Computed values

- 9R-ZnS in R3m: rVV10 conduction-band effective mass 0.16 mₑ; vs measured: ZnS (F-43m): electron mass = 0.2 m_e (infrared cyclotron resonance in pulsed fields)
- Sr2RuO4 in I4/mmm, at 15 GPa: SOGGA electronic DOS in a window of about ±0.2 eV centered on the Fermi energy 0.412 states/eV per atom
- δ-Sb2Te, +3% uniaxial strain along [11-20]: r²SCAN+D3(BJ) calculated band gap Eg 0.0 eV
- Mn2PtAl3 in Pmmm, spins up-up-down-down: PBEsol calculated band gap Eg 0.0 eV